Simulation summary

Within DFT (PBE), K3RbSeS4 (space group R3m) is found to have a unit-cell parameter a of 9.446 Å, a cell parameter along the c axis of 11.34 Å, a density of 2.330 g/cc and a nearest-neighbor distance averaged over all atoms of 2.782 Å. Within r2SCAN meta-GGA, orthorhombic Sc3YAl2N6 (space group Pmm2) is found to have an E_form of -1.8 eV atom⁻¹. hexagonal boron phosphide (space group P-6m2) was studied in DFT-LDA, where its volume equals 16 Å^3/atom. When BP (F-43m) is measured, the volume is 11.68 Å³/atom (diffraction). Within Stillinger-Weber (force field), monoclinic Zn2Hg2Se3Te (space group Pm) (+2.4% [100] uniaxial strain, lateral dimensions fixed) is found to have a strain energy of 4.488 meV/atom and a tension-positive uniaxial stress of 2.249 GPa.